DFT results

At the HSE level, Ti4PtZn (space group Cmmm, orthorhombic) (constrained to the Hf4PtZn lattice) shows a lowest optical phonon at the zone centre (negative if imaginary) of -86.03 cm⁻¹.
According to SCAN, CdHg3ZnTe5 (space group R3m, rhombohedral) (remark: doubtful: it includes the strain energy of another functional's geometry) has an energy of formation of -0.3 eV per atom.
Experimentally, unstrained FeB (Pnma) has a volume of 8.23 Å³/atom (300 K, diffraction). According to MS-PBEl, FeB (space group P-6m2, hexagonal) (+2.25% equibiaxial strain in (11-20)) has a volume of 8 Å³ per atom.
At the SevenNet-0 (machine-learned potential) level, LiGaSe2 (space group I-42d) shows an energy of formation of -0.9 eV per atom.